DFT results

HgClI in #115 by GW (G0W0@PBE) → theoretical smallest valence-to-conduction band gap at the same k-point 1.507 eV
LaThRu$_{6}$B$_{4}$ in #191, (10-10) biaxial strain, ε = -2% by DFT (PBEsol) → density of states within about 0.4 eV of the Fermi energy 0.695 states/eV per atom, E(ε) − E(0) 13.88 meV atom⁻¹, average in-plane stress (tensile positive) -8.530 GPa
Al$_{3}$B$_{2}$P$_{3}$Sb$_{2}$ in #160, 4 GPa by DFT (PBE) → lattice constant a 3.730 Å, length of lattice vector c 47.60 Å, calculated density 3.813 g cm⁻³, mean nearest-neighbour distance 2.244 Å, average first-shell bond length around the Al site 2.380 Å
Be2RuPt in P4/mmm, at 2 GPa by r2SCAN meta-GGA → density of states within about 0.2 eV of the Fermi energy 0.566 states/eV per atom
La3Al3N2O6 in Cm by DFT (PBEsol) → theoretical band-gap energy 2.4 eV
BAs in #194 by DFT-LDA → cell volume per atom 17 A^3/atom; vs measured: BAs (F-43m): volume = 13.63 Å³/atom (diffraction)
Al$_{3}$Ta$_{3}$N$_{8}$ in #6, (001) biaxial strain, ε = +1.5% by DFT (PBEsol) → hole eff. mass (directional harmonic avg.) 1.335 m_e, E(ε) − E(0) 3.623 meV atom⁻¹, average in-plane stress (tensile positive) 2.899 GPa
Y2Sc2AlN5 in R-3m by MACE-MPA-0+D3(BJ) (machine-learned potential) → lowest Γ-point phonon frequency excluding acoustic modes (imaginary reported as negative) 92.75 1/cm
TiNb in Pm-3m by WC → enthalpy of formation 0.1 eV atom⁻¹
ZrSnSe$_{4}$ in #82 by DFT-LDA → enthalpy of formation -0.6 eV atom⁻¹
ZnCdGaAl$_{3}$O$_{8}$ in #160 by DFT (PBEsol) → hole eff. mass (directional harmonic avg.) 0.974 m_e
Ni$_{5}$Te$_{8}$ in #164, +1.6% (11-20) biaxial strain, out-of-plane dimension fixed by DFT (PBE) → density of states within about 0.4 eV of the Fermi energy 0.618 states/eV per atom, E(ε) − E(0) 4.250 meV atom⁻¹, average in-plane stress (tensile positive) 1.920 GPa
rhombohedral BiFeO$_{3}$ in #161, (0001) biaxial strain, ε = -4.5% by DFT (PBE) (remark: not the ground state) → perpendicular strain ε$_{⊥}$ along the (0001) normal 3.087 %
ε-Fe by DFT (PBEsol) → cell volume per atom 10 A^3/atom; vs measured: Fe (Im-3m): volume = 11.78 Å³/atom (298 K, diffraction)
Mn2SnTiO6 in R3 by rigid-ion Morse (force field) → cell volume per atom 12 A^3/atom
Ba$_{2}$SrTi$_{3}$O$_{9}$ in #25, [100]–[001] shear strain: +1.5% by SevenNet-0 (machine-learned potential) (remark: doubtful: the cells may differ in a second way, such as a distortion that only some of them made, so their differences needn't come from the stated change) → E(ε) − E(0) 0.509 meV atom⁻¹, shearing stress 0.996 GPa
TaNb2Ru9 in P4/mmm by DFT (PBE) → lattice constant a 3.892 Å, length of lattice vector c 11.69 Å, calculated density 11.97 g cm⁻³, mean nearest-neighbour distance 2.751 Å, minimum first-shell distance around Ta 2.752 Å, maximum first-shell bond length around tantalum 2.755 Å
SbCoS3 in P4mm, at 7.5 GPa by PET-MAD-S 1.6 (machine-learned potential) → cell volume per atom 18 A^3/atom
HfZr$_{3}$N$_{4}$ in #123 by SevenNet-l3i5 (machine-learned potential) (remark: without LO-TO splitting) → highest Γ-point phonon frequency 500 1/cm
LaLuAl$_{2}$O$_{6}$ in #123 by DFT (PBE) → electron band mass 0.54 m_e
La$_{4}$Pb$_{3}$ in #220 by DFT (PBEsol) → calculated density 8.401 g cm⁻³, mean nearest-neighbour distance 3.250 Å, lattice constant a 9.764 Å, Pb-site bond length averaged over the 8 nearest neighbours 3.383 Å; vs measured: a = 9.819 Å (diffraction)
GaAlNAs in R3m by revPBE → density of states within about 0.2 eV of the Fermi energy 0.150 states/eV per atom
TiNi$_{15}$Al$_{4}$ in #123, (110) biaxial strain, ε = +1.5% by DFT-LDA (remark: doubtful) → density of states within about 0.4 eV of the Fermi energy 0.815 states/eV per atom
Ti$_{2}$NbTa$_{2}$Si$_{5}$ in #160 by PBE+SOC → density of states within about 0.2 eV of the Fermi energy 0.590 states/eV per atom